Calculated properties

PBE predicts that CdZnO2 (Pm) has a volume of 12 Å³ per atom. In the lab, BN (hexagonal (layered), P63/mmc) shows a smallest direct gap of 6.42 eV (film, 300 K, photocurrent excitation spectroscopy). PW91 gives BN (P-6m2) a computed smallest direct gap of 4.436 eV. PET-OMat-S (machine-learned potential) predicts that an Al substitutional on Sn (Al_Sn) in orthorhombic SnFeCu2S4 (Fmm2) (1/4 substitution) has a substitution energy of -1.8 eV. rev-vdW-DF2 gives a sheet of Si3C5 (Cm) (1 layer) a mean distance to the nearest neighbour of 1.590 Å, a height between the outermost atoms of 3.201 Å, a lattice constant a of 3.014 Å and a lattice constant b of 5.196 Å. PBE gives neutral Al on the Ir site (Al_Ir) in B2 AlIr (64-site supercell) (remark: doubtful) a density of states within about 0.4 eV of the Fermi level of 0.255 states/eV per atom. r2SCAN gives Co substituting for Ni (next to 3 In, 2 Ni and 3 Sb) in Ni3In2Sb2 (Cm) (16.7% Co) a density of states within about 0.4 eV of the Fermi level of 0.519 states/eV per atom. PBEsol predicts that a (110) slab of tetragonal CoFe2Mn (P4mm) (7.9 Å thin film) has a net moment of 2.1 μB per atom. Measurements on InHf2C (P63/mmc) find a = 3.3, c = 14.73 Å (MAX phase). r2SCAN predicts that InHf2C MAX phase (P63/mmc) has a lattice constant a of 3.309 Å and a lattice constant c of 14.78 Å. PBEsol gives monoclinic ReLi4NaO6 (C2) a mean electron mass of 1.80 electron masses. PBE gives monoclinic Sn2CdZnO6 (Cm) (remark: doubtful) a mean electronic relative permittivity of 4.971 and a long-wavelength refractive index (mean over directions) of 2.229. SevenNet-l3i5 (machine-learned potential) gives neutral Ge on the Bi site (Ge_Bi) (site 2 of 2) in rhombohedral GeBi2Te4 (R3m) (vs. pure elements, 28 atoms/cell) (remark: doubtful: it includes the strain energy of another functional's geometry) a defect formation energy of 0.2 eV. SevenNet-l3i5 (machine-learned potential) gives tetragonal Li3PS2Se2 (P-421m) a volume of 22 Å³ per atom. PBEsol predicts that a Bi substitutional on Se (Bi_Se) (site 3 of 5) in a sheet of Sn3SSe5 (1/15 substitution) (remark: doubtful) has a work function of 5.2 eV. PBE gives N substituting for O in BaSrNb2O6 (I4/mmm) (1 in 18) a density of states within about 0.4 eV of the Fermi level of 0.235 states/eV per atom. r2SCAN+SOC gives the (11-20) surface of Pb2CGe (R3m) (6.6 Å film) a work function of 4.2 eV. optB86b-vdW gives a (11-20) slab of trigonal AlTlPAs (P3m1) (4.1 Å thin film) an ionization potential of 5.6 eV. In experiments on Co (Fm-3m), the mean surface energy is 1.95 J/m² (solid-vapour, near melting point). PBE predicts that the (110) surface of Co (Fm-3m) (11.2 Å film) has a surface energy of 2.5 J/m². r2SCAN gives a (100) slab of tetragonal ZrOS (P4/nmm) (10.7 Å thin film) a surface energy of 1.0 J/m². r2SCAN predicts that a (001) slab of monoclinic ordered Zr0.5Ti0.5O2 (P21) (15.4 Å thin film) has an ionization potential of 4.4 eV. r2SCAN predicts that the (110) surface of NiSi2 (Fm-3m) (9.5 Å film) has a computed band gap of 0.0 eV. PBEsol gives a K dopant on a Rb site in vacancy-ordered double perovskite Rb2SnBr6 (#225) (1 in 8) a substitution energy of 0.2 eV. PBE gives a (100) slab of orthorhombic SnPd (Pnma) (12.3 Å thin film) a work function of 4.3 eV. LDA gives the neutral Br vacancy (V_Br) in trigonal BeBr2 (P3121) (27-site supercell) a net spin moment of the cell of 1 μB and a largest spin moment on one atom of 0.113 μB. PBE gives the neutral Pb vacancy (V_Pb) (site 3 of 3) in tetragonal Ti2ZrPb3O9 (P4mm) (30-site supercell) a mean outward shift of the defect site's first shell of neighbours of 0.075 Å and a largest shift of a host atom of 0.118 Å. PBEsol predicts that a neutral Ti vacancy in ZrTiSi4 (Amm2) (30-atom cell) has a density of states within about 0.4 eV of the Fermi level of 0.256 states/eV per atom. PBE predicts that monoclinic BiScLi2S4 (C2/m) has a shortest distance between two atoms of 2.609 Å. revPBE+D3 predicts that a slab cut parallel to the (110) plane of AlAs (around 14 angstroms thick, outermost arsenic swapped out for antimony) has an ionization potential of 4.5 eV. HSE06@PBE gives an ultrathin sheet of tetragonal YOI (P4/nmm) (2L) a computed band gap of 4.6 eV. PBE predicts that a neutral In vacancy (site 2 of 2) in a sheet of BiIn2SbTe6 (20-atom cell) has a height between the outermost atoms of 7.485 Å, a mean outward shift of the defect site's first shell of neighbours of -0.456 Å and a largest shift of a host atom of 2.587 Å. Measurements on bulk C (diamond, Fd-3m) find a smallest direct gap of 7.3 eV (Γ25'v to Γ15c). HSE06@PBE gives a (10-11) slab of rhombohedral C (R-3) (13.4 Å thick hydrogen-passivated film) a computed smallest direct gap of 4.959 eV. Experimentally, bulk As2Te3 (monoclinic, C2/m) has a band gap of 1.0 eV (0 K). HSE06@PBE predicts that an ultrathin sheet of monoclinic As2Te3 (C2/m) (4L) has a computed band gap of 0.7 eV. PBE+D3 gives a (100) slab of orthorhombic ordered Ga0.5Al0.5N (Pmn21) (9.4 Å thin film) (remark: doubtful: it includes the strain energy of another functional's geometry) a surface energy of 2.4 J/m².